NiRu2 (P-3m1); r²SCAN; volume per atom: 12.7 Å³ per atom
BaSr3SbBr5 (#44); PET-OMat-S+D3(BJ) (machine-learned potential); volume per atom: 36.8 Å³ per atom
SrMg2O3 (#71); r²SCAN; volume per atom: 12.2 Å³ per atom
Hf2N2S (#71); MACE-MPA-0+D3(BJ) (machine-learned potential); volume per atom: 16.4 Å³ per atom
SrLaAg2Ga2 (P-3m1); r²SCAN; volume per atom: 25.3 Å³ per atom
CoAl2Si (#194); SevenNet-l3i5 (machine-learned potential); volume per atom: 13.3 Å³ per atom
Sr2CuInO3S (#129), under biaxial strain of -0.8% in the (001) plane; PBEsol; volume per atom: 15.8 Å³ per atom
RuGe2 (C2/m), -1% uniaxial strain along [100]; r²SCAN; volume per atom: 15.5 Å³ per atom
ordered Hg0.25Zn0.75S0.25Te0.75 (#38); vdW-DF2; volume per atom: 31.5 Å³ per atom
CaMg2As2 (P-3m1); PBEsol; volume per atom: 22.9 Å³ per atom [lab value: volume 23.26 Å³/atom (diffraction)]
spinel CdIn2O4 (Fd-3m), +2.4% biaxial strain in the (111) plane; r²SCAN; volume per atom: 14.3 Å³ per atom [lab value: unstrained CdIn2O4 (Fd-3m): volume 13.75 Å³/atom (diffraction)]
SrBe2PAs (#107); TM; volume per atom: 17.2 Å³ per atom
AlGaS2Se (#8); r²SCAN; volume per atom: 22.9 Å³ per atom
NbWAsP (#44); LDA; volume per atom: 15.6 Å³ per atom
ordered Cs0.25Rb0.75CaAs0.5Sb0.5 (#107); LDA; volume per atom: 35.8 Å³ per atom
Sb4S5 (#4); MACE-MPA-0+D3(BJ) (machine-learned potential) (remark: doubtful: it relaxed to a cell whose proportions differ from the given one's by over 8%); volume per atom: 26.5 Å³ per atom
TaMoInC (#187); r2SCAN+SOC; volume per atom: 15.1 Å³ per atom
dicobalt boride (#12); r²SCAN; volume per atom: 8.8 Å³ per atom [lab value: Co2B (I4/mcm): volume 8.85 Å³/atom (diffraction)]
LaLu2In (#123); MACE-MPA-0 (machine-learned potential); volume per atom: 29.5 Å³ per atom
MnAlSn (#62), under biaxial strain of -0.8% in the (001) plane; HSE06; volume per atom: 15.0 Å³ per atom
Cd6STe5 (#12); MACE-MPA-0 (machine-learned potential); volume per atom: 27.7 Å³ per atom
zinc oxide; SCAN+rVV10; volume per atom: 11.8 Å³ per atom [lab value: volume 11.80 Å³/atom (diffraction)]
LiAt (F-43m); HISS; volume per atom: 35.9 Å³ per atom
CaCrMnP2 (#119), under biaxial strain of -1.5% in the (100) plane; PBEsol; volume per atom: 14.4 Å³ per atom